DFT results

Q: What does r2SCAN give for tetragonal NaMn4HO4 (I-4)?
A: The density ρ is 4.08 g cm⁻³, the energy above the convex hull of competing phases is 56 meV atom⁻¹ and the atomization energy per atom is 4.31 eV atom⁻¹.

Experimentally, BiI3 (R-3) has a formation enthalpy of -150 kJ/mol (298 K).
Task: estimate the r2SCAN+D4 result for BiI3 (Pnma).
Answer: heat of formation -0.43 eV atom⁻¹

Task: estimate the r2SCAN result for tetragonal Cu2FeO4 (I41/amd).
Answer: heat of formation -1.03 eV atom⁻¹

Task: estimate the r2SCAN result for La2BiI2 (P-3m1).
Answer: magnetic moment per atom 0.00 μ_B/atom

Q: What does r2SCAN give for monoclinic K2PdICl4 (P21/c)?
A: The heat of formation is -1.38 eV atom⁻¹.

Task: estimate the r2SCAN result for Os2MnGe (Fm-3m).
Answer: maximum magnetic moment on an individual atom 3.21 μB, saturation magnetization 0.00 T, unsigned degree of spin polarisation at EF 0.0 % and FM stabilisation energy against the most favourable competing order -39 meV per magnetic atom

Task: estimate the PBE linear response, mean field result for tetragonal Fe5Al4 (I4/mmm) (transition: Curie).
Answer: mean-field Curie temperature from linear-response theory 1128 K

When ZnSc2S4 (Fd-3m) is measured, the band gap is 2.1 eV (powder, 300 K, optical).
Q: What does HSE06 give for ZnSc2S4 (Fd-3m)?
A: The calculated Eg^dir is 1.53 eV.

Task: estimate the r2SCAN result for triclinic CaCdB2O5 (P1).
Answer: magnetic moment per atom 0.00 μ_B/atom

Task: estimate the r2SCAN result for AlGeS (R-3m).
Answer: calculated bandgap energy 0.67 eV

Task: estimate the r2SCAN result for trigonal NaLiTa2O6 (P-31m).
Answer: bulk modulus K 64 GPa

Q: What does PBE give for tetragonal Hf4TaAu5 (P4/n)?
A: The magnetic moment per atom is 0.00 μ_B/atom.

Q: What does r2SCAN give for rhombohedral sodium hexafluoroniobate(V) (R-3)?
A: The elastic shear modulus is 6 GPa and the Young's modulus is 11 GPa.

Q: What does the learned potential PET-OMATPES, at its own relaxed structure and not DFT's give for cubic MnNiAs (F-43m)?
A: The MLIP equilibrium volume V0 is 14.73 Å^3/atom, the energy of formation from structural optimisation using only a machine-learning force field is -0.469 eV atom⁻¹ and the MLIP E_hull (MLIP-relaxed structure) is -74 meV atom⁻¹.

Task: estimate the PBE result for orthorhombic Na2H(OH) (Pma2).
Answer: magnetic moment per atom 0.00 μ_B/atom

Task: estimate the r2SCAN+rVV10 result for orthorhombic ReI2Cl2 (Fdd2).
Answer: calculated bandgap energy 1.09 eV

Task: estimate the r2SCAN result for monoclinic K3Cu8Te2S4 (C2/m).
Answer: heat of formation -0.57 eV atom⁻¹

Measurements on WB (I41/amd) find a volume of 10.27 Å³/atom (diffraction).
Task: estimate the PBE result for cubic tungsten monoboride (Fm-3m).
Answer: volume 11.2 Å^3/atom

Q: What does PBE0 give for cubic KAtF6 (Fm-3m)?
A: The calculated bandgap energy is 7.28 eV.

Q: What does r2SCAN+U+rVV10 give for ScTi8Cl18 (P1)?
A: The volume is 23.0 Å^3/atom.

Task: estimate the r2SCAN result for trigonal CsRb2LuTa2O8 (P-3m1).
Answer: density ρ 6.04 g cm⁻³ and atomization energy per atom 6.10 eV atom⁻¹

Q: What does r2SCAN give for cubic CsSr3GeCl3 (Pm-3m)?
A: The density ρ is 3.60 g cm⁻³, the energy above the convex hull of competing phases is 69 meV atom⁻¹ and the atomization energy per atom is 3.55 eV atom⁻¹.

Task: estimate the r2SCAN result for tetragonal Cs2AlH5 (P4/mmm).
Answer: heat of formation -0.32 eV atom⁻¹

Q: What does PBE give for cubic NdInTe2 (Fd-3m) (no spin) (remark: 4f levels left out)?
A: The calculated Eg^dir is 0.86 eV.